MoTe2O7 (P21/c): calculated and measured properties

Volume. Calculations give 14.35 Å³/atom with r²SCAN+rVV10, 15.73 Å³/atom with HSE and 15 Å³/atom with r²SCAN. Experiment gives 14.51 Å³/atom (diffraction) and 14.65 Å³/atom (diffraction).